Simulation summary

Task: estimate the DFT (LDA) result for In2Ga3AlAs5P (P1).
Answer: theoretical energy band gap 0.51 eV

Task: estimate the DFT (PBEsol) result for the (101) surface of YB2C2 (P4/mbm) (10.2 Å film).
Answer: theoretical energy band gap 0.00 eV
Experimentally, bulk YB2C2 (P4/mbm) has a band gap of 0 eV (a metal, no gap).

Q: What does DFT (PBEsol) give for SiC3 (Cc, No. 9)?
A: The theoretical energy band gap is 1.36 eV.

Q: What does DFT (PBEsol) give for the (110) surface of B19 TiAu martensite (7.3 Å thin film)?
A: The theoretical energy band gap is 0.00 eV.

Task: estimate the DFT (PBE) result for the (110) surface of diamond (C) (slab thickness 6.3 Å, H-passivated).
Answer: theoretical energy band gap 2.28 eV
When bulk C (diamond, Fd-3m) is measured, the band gap is 5.4 eV (0 K).

Task: estimate the rSCAN result for BaSrCu4O4 (I-4m2, No. 119).
Answer: theoretical energy band gap 1.92 eV

Task: estimate the PBE0@PBE result for a 2D form of Na2H6SnO6 (R-3, No. 148) (2 layers thick).
Answer: theoretical energy band gap 6.21 eV

Q: What does PBE+D3(BJ) give for Sb2Ga2Se4TeS (Pm)?
A: The theoretical energy band gap is 0.00 eV.

Task: estimate the RPBE result for the (001) surface of rock-salt PbSe (Fm-3m) (9.1 Å film).
Answer: theoretical energy band gap 0.79 eV
When bulk PbSe (Fm-3m) is measured, the band gap is 0.28 eV (direct).

Task: estimate the r2SCAN+rVV10 result for the (11-20) surface of NiTeSe (P3m1, No. 156) (3.7 Å thin film).
Answer: theoretical energy band gap 0.15 eV

Task: estimate the GLLB-SC result for ZnO (F-43m, No. 216).
Answer: theoretical energy band gap 2.11 eV
When it is measured, the band gap is 3.27 eV (zinc blende).

Task: estimate the HSE06@PBE result for a 2D form of MoSSe (Cm, No. 8) (3 layers thick).
Answer: theoretical energy band gap 1.48 eV
As measured, MoSSe (P3m1) has a band gap of 1.96 eV (film, 1 layer, 13 K, scanning tunnelling spectroscopy).